Calculated properties

At the RPBE level, CoPd in P-6m2 (-2.4% uniaxial strain along [11-20]) shows a DOS near E_F (about ±0.2 eV) of 0.979 states/eV per atom, an average v_F of 3.439 10⁵ m/s, a spin polarization around the Fermi energy of -72.70 % and a highest spin magnetic moment among all atomic sites of 1.953 Bohr magnetons. In the lab, unstrained CoPd (alloy, Fm-3m) shows an ordered moment of 2 μB (for Co, neutron diffuse scattering).

According to AM05, NbWCo6 in P-6m2, hexagonal (remark: doubtful: it includes the strain energy of another functional's geometry) has a formation enthalpy of -0.16 eV per atom.